Simulation summary

NiTcO3 (No. 148) / r2SCAN+U / E_form -1.5 eV atom⁻¹
La4Co4O11 (No. 6) / r2SCAN+U / total magnetic moment per atom 0.0 Bohr magnetons per atom
Li2MgGeO4 (No. 7) / HSE06 / calculated electronic band gap 5.9 eV [expt.: Li2MgGeO4 (orthorhombic Pmn2_1, Pmn21): band gap 5.47 eV (powder, 300 K, diffuse reflectance spectroscopy)]
CoTeO4 (P21/c), element: Co / PBEsol+U+V (U and V by linear response) / maximum atomic moment m_max within PBEsol+U+V 2.60 μ_B
BaNbO2N (No. 99) / r2SCAN+rVV10 / G 77 GPa / E 192 GPa
Li3NiGa2 (P3m1) / r²SCAN / atomic volume 13 Å³/atom
TlVMoBr6 (No. 8) / r2SCAN+U+rVV10 / atomic volume 32 Å³/atom
W2NiBe2Si (No. 12) / r²SCAN / total magnetic moment per atom 0.0 Bohr magnetons per atom